r2SCANh predicts that La3GaO6 (space group Cmc21) has a magnetic moment of 0.0 μB per atom. r2SCAN+rVV10 gives stannite ZnCu2SiTe4 a magnetic moment of 0.0 μB per atom. r2SCAN predicts that BiPbBa2O6 (space group No. 12) has a magnetic moment of 0.0 μB per atom. HSE06 gives Ag2CdSiTeSe3 (space group Pc) a magnetic moment of 0.0 μB per atom. r2SCANh gives AuLuO2 (space group No. 166) a magnetic moment of 0.0 μB per atom. r2SCAN gives Sr2N (space group No. 166) a magnetic moment of 0.0 μB per atom. r2SCAN gives RhPrCa2 (space group No. 62) (remark: 4f moments left out) a magnetic moment of 0.0 μB per atom. r2SCAN+U predicts that VMgO3 (space group No. 2) has a magnetic moment of 0.0 μB per atom. r2SCAN predicts that Pd4Hf3Si4 (space group No. 71) has a magnetic moment of 0.0 μB per atom. r2SCAN predicts that Ti3Bi2 (space group R-3m) has a magnetic moment of 0.0 μB per atom. r2SCAN predicts that Cu2Ta3 (space group No. 139) has a magnetic moment of 0.0 μB per atom. r2SCAN+rVV10 gives Na2SiO3 (space group No. 36) a magnetic moment of 0.0 μB per atom. r2SCAN predicts that Tc4SrAs2 (space group No. 65) has a magnetic moment of 0.0 μB per atom. r2SCAN gives SnGa2MgN4 (space group No. 31) a magnetic moment of 0.0 μB per atom. r2SCAN gives Al7Fe5Er (space group No. 44) (remark: 4f moments left out) a magnetic moment of 0.8 μB per atom. In experiments on Al7Fe5Er (alloy, I4/mmm), the saturation moment per atom is 0.1 μB (2 K, magnetization). r2SCAN predicts that MgZr4C3 (space group R-3m) has a magnetic moment of 0.0 μB per atom. HSE06 predicts that MoTbO4F (space group No. 14) (remark: 4f moments left out) has a magnetic moment of 0.0 μB per atom. r2SCAN gives ZrSr4N4 (space group No. 2) a magnetic moment of 0.0 μB per atom. HSE06 gives CuAu-ordered AlGaN2 a magnetic moment of 0.0 μB per atom. HSE06 predicts that TlPt2S3 (space group P-3m1) has a magnetic moment of 0.0 μB per atom. r2SCAN+rVV10 predicts that YTeSe (space group C2/m) has a magnetic moment of 0.0 μB per atom. r2SCAN predicts that ZnNiPr (space group No. 189) (remark: 4f moments left out) has a magnetic moment of 0.0 μB per atom. r2SCAN+rVV10 predicts that Bi4Te3Se3 (space group R3m) has a magnetic moment of 0.0 μB per atom. r2SCAN predicts that MoHoN2 (space group No. 62) (remark: 4f moments left out) has a magnetic moment of 0.0 μB per atom. r2SCAN predicts that Pd6Ag3Ge (space group P21/m) has a magnetic moment of 0.0 μB per atom. r2SCAN gives AlAsO3 (space group Pnma) a magnetic moment of 0.0 μB per atom. r2SCAN predicts that Ba2NdAlO5 (space group P21) (remark: 4f moments left out) has a magnetic moment of 0.0 μB per atom. PBEsol gives La2BiO2 (space group I4/mmm) a magnetic moment of 0.0 μB per atom. r2SCAN gives Zn2SiTe4 (space group No. 82) a magnetic moment of 0.0 μB per atom. r2SCAN predicts that Ti3Ir2In3 (space group P-62m) has a magnetic moment of 0.0 μB per atom. r2SCAN+U predicts that CoY3O6 (space group No. 36) has a magnetic moment of 0.4 μB per atom. r2SCAN gives GaFe8Hf3 (space group No. 160) a magnetic moment of 1.3 μB per atom.